[r2SCAN meta-GGA] Ga2AlSbAs2 (Cm): density = 4.893 g/cm³, mean distance to the nearest neighbour = 2.487 Å, lattice constant a = 13.67 Å, lattice constant b = 4.123 Å, lattice constant c = 5.828 Å, β of the conventional cell = 115.1 °
[DFT (PBEsol)] NbHfSi2 (#71): density = 8.375 g/cm³, mean distance to the nearest neighbour = 2.627 Å, lattice constant a = 3.671 Å, lattice constant b = 4.680 Å, lattice constant c = 7.561 Å, mean distance from the Hf site to its 12 nearest neighbours = 2.873 Å
[r2SCAN meta-GGA] Au5Sr (#191): density = 13.89 g/cm³, mean distance to the nearest neighbour = 2.900 Å, lattice constant a = 5.670 Å, mean distance from the Sr site to its 18 nearest neighbours = 3.526 Å; vs experiment: a = 5.627, c = 4.616 Å (diffraction)
[DFT (PBE)] SnAl2BaO6 (#44): density = 5.879 g/cm³, mean distance to the nearest neighbour = 2.002 Å, lattice constant a = 5.615 Å, lattice constant b = 7.652 Å, lattice constant c = 5.338 Å, mean distance from the Sn site to its 5 nearest neighbours = 2.142 Å
[DFT (PBE)] Mn2BiSbO6 (#146), AFM, alternating (0001) planes: density = 7.067 g/cm³, mean distance to the nearest neighbour = 2.008 Å
[DFT (PBE)] Al2ZnSe4 (#39): density = 4.146 g/cm³, mean distance to the nearest neighbour = 2.414 Å, lattice constant a = 7.967 Å, lattice constant b = 7.945 Å, lattice constant c = 11.01 Å; vs experiment: Al2ZnSe4 (chalcopyrite type, I-4): density = 4.37 g/cm³
[DFT (PBEsol)] Sn4Ag3Au (#10): density = 9.217 g/cm³, mean distance to the nearest neighbour = 2.804 Å, lattice constant a = 5.539 Å, lattice constant b = 4.375 Å, lattice constant c = 7.401 Å, β of the conventional cell = 90.04 °
[DFT (PBEsol)] TaVGe2 (#25): density = 10.24 g/cm³, mean distance to the nearest neighbour = 2.620 Å, lattice constant a = 3.088 Å, lattice constant b = 4.025 Å, lattice constant c = 4.922 Å, mean distance from the V site to its 12 nearest neighbours = 2.789 Å
[DFT (PBEsol)] HgPbSeTe (#156): density = 7.131 g/cm³, mean distance to the nearest neighbour = 2.808 Å, lattice constant a = 4.374 Å, lattice constant c = 8.634 Å, mean distance from the Pb site to its 4 nearest neighbours = 3.082 Å
[DFT (PBEsol)] B3AlIn2N6 (#157): density = 5.372 g/cm³, mean distance to the nearest neighbour = 1.682 Å, lattice constant a = 5.156 Å, lattice constant c = 5.009 Å, mean distance from the B site to its 4 nearest neighbours = 1.722 Å
[DFT (PBEsol)] BiHfSrKO6 (#216), (001)-plane biaxial strain: +1.5%: density = 7.008 g/cm³, mean distance to the nearest neighbour = 2.241 Å, shortest distance from Bi to its first shell of neighbours = 2.064 Å, longest distance from Bi to its first shell of neighbours = 2.109 Å, strain normal to the (001) plane = -0.572 %
[DFT (PBE)] TaTiAl2 (I4/mmm): density = 7.152 g/cm³, mean distance to the nearest neighbour = 2.828 Å, lattice constant a = 4.000 Å, lattice constant c = 8.208 Å, mean distance from the Ti site to its 12 nearest neighbours = 2.853 Å
[DFT (PBE)] CaV2O6 (C2/m), at 6 GPa: density = 3.684 g/cm³, mean distance to the nearest neighbour = 1.790 Å, shortest distance from Ca to its first shell of neighbours = 2.268 Å, longest distance from Ca to its first shell of neighbours = 2.332 Å, change in volume = -23.93 %
[DFT (PBEsol)] TaC (P63/mmc): density = 12.41 g/cm³, mean distance to the nearest neighbour = 2.131 Å, lattice constant a = 3.690 Å, lattice constant c = 4.376 Å, mean distance from the Ta site to its 4 nearest neighbours = 2.145 Å; vs experiment: TaC (NaCl type, Fm-3m): density = 14.5 g/cm³ (X-ray density)
[DFT (PBE)] Al2Ga3Sb2As3 (#160): density = 4.601 g/cm³, mean distance to the nearest neighbour = 2.538 Å, lattice constant a = 4.211 Å, lattice constant c = 51.57 Å, mean distance from the Sb site to its 4 nearest neighbours = 2.645 Å
[DFT (PBEsol)] BaCaHf2O6 (Pmm2): density = 7.501 g/cm³, mean distance to the nearest neighbour = 2.147 Å, lattice constant a = 4.098 Å, lattice constant b = 5.801 Å, lattice constant c = 5.870 Å, mean distance from the Hf site to its 6 nearest neighbours = 2.063 Å
[PBE+D3(BJ)] Mo2Se3Te (#156), P3m1 ordering, 15% unlike pairs: density = 7.417 g/cm³, mean distance to the nearest neighbour = 2.562 Å, lattice constant a = 3.331 Å, lattice constant c = 25.92 Å
[DFT (PBEsol)] Nb2CaSrO6 (#121): density = 5.417 g/cm³, mean distance to the nearest neighbour = 2.123 Å, lattice constant a = 5.580 Å, lattice constant c = 8.062 Å, mean distance from the Nb site to its 6 nearest neighbours = 2.015 Å
[DFT-LDA] La2GaInO6 (R-3): density = 7.465 g/cm³, mean distance to the nearest neighbour = 2.056 Å, lattice constant a = 5.670 Å, lattice constant c = 13.38 Å, mean distance from the In site to its 6 nearest neighbours = 2.116 Å
[DFT (PBE)] Sr2NF (#166): density = 4.440 g/cm³, mean distance to the nearest neighbour = 2.641 Å, lattice constant a = 3.795 Å, lattice constant c = 18.74 Å, mean distance from the F site to its 6 nearest neighbours = 2.802 Å
[DFT (PBEsol)] MnMoWB2 (#65): density = 11.40 g/cm³, mean distance to the nearest neighbour = 2.128 Å, lattice constant a = 8.114 Å, lattice constant b = 8.129 Å, lattice constant c = 3.148 Å, mean distance from the Mn site to its 4 nearest neighbours = 2.310 Å
[r2SCAN meta-GGA] double perovskite ReBa2LiO6 (#225): density = 6.988 g/cm³, mean distance to the nearest neighbour = 2.110 Å, lattice constant a = 8.123 Å, mean distance from the Ba site to its 12 nearest neighbours = 2.876 Å; vs experiment: a = 8.121 Å (single crystal, single-crystal diffraction)
[DFT (PBEsol)] Sn2Co2Cu3Ag (#160): density = 9.676 g/cm³, mean distance to the nearest neighbour = 2.555 Å, lattice constant a = 4.243 Å, lattice constant c = 21.59 Å, mean distance from the Co site to its 14 nearest neighbours = 2.825 Å
[DFT (PBEsol)] SnVRh2 (#225): density = 10.27 g/cm³, mean distance to the nearest neighbour = 2.701 Å, lattice constant a = 6.239 Å, mean distance from the V site to its 8 nearest neighbours = 2.701 Å; vs experiment: a = 6.192 Å (diffraction)
[PBE+D3(BJ)] BiSbSe3 (#8): density = 7.038 g/cm³, mean distance to the nearest neighbour = 2.724 Å, lattice constant a = 14.65 Å, lattice constant b = 4.000 Å, lattice constant c = 9.163 Å, β of the conventional cell = 93.99 °
[DFT (PBEsol)] InGa3N4 (#47): density = 7.680 g/cm³, mean distance to the nearest neighbour = 2.122 Å, lattice constant a = 3.055 Å, lattice constant b = 4.372 Å, lattice constant c = 6.151 Å, mean distance from the Ga site to its 6 nearest neighbours = 2.154 Å
[DFT (PBEsol)] Ta3TiO8 (#10): density = 8.748 g/cm³, mean distance to the nearest neighbour = 1.993 Å, lattice constant a = 4.833 Å, lattice constant b = 2.919 Å, lattice constant c = 9.671 Å, β of the conventional cell = 90.58 °
[rVV10] PbGe4STe4 (#160): density = 5.943 g/cm³, mean distance to the nearest neighbour = 2.876 Å, lattice constant a = 4.270 Å, lattice constant c = 55.21 Å, mean distance from the Pb site to its 3 nearest neighbours = 2.835 Å
[r2SCAN meta-GGA] LaAl (#221): density = 4.974 g/cm³, mean distance to the nearest neighbour = 3.301 Å, lattice constant a = 3.812 Å, mean distance from the Al site to its 8 nearest neighbours = 3.301 Å; vs experiment: LaAl (Cmcm): density = 5.145 g/cm³ (X-ray density)
[PBE+D3(BJ)] PtHfS4 (#10): density = 7.034 g/cm³, mean distance to the nearest neighbour = 2.441 Å, lattice constant a = 5.636 Å, lattice constant b = 3.588 Å, lattice constant c = 5.863 Å, β of the conventional cell = 92.29 °
[DFT (PBEsol)] HfNbN2 (P-6m2): density = 11.41 g/cm³, mean distance to the nearest neighbour = 2.209 Å, lattice constant a = 3.023 Å, lattice constant c = 5.505 Å, mean distance from the Nb site to its 6 nearest neighbours = 2.195 Å
[rev-vdW-DF2] SbB3N4 (#187): density = 3.840 g/cm³, mean distance to the nearest neighbour = 1.737 Å, lattice constant a = 3.007 Å, lattice constant c = 11.61 Å, mean distance from the Sb site to its 3 nearest neighbours = 1.736 Å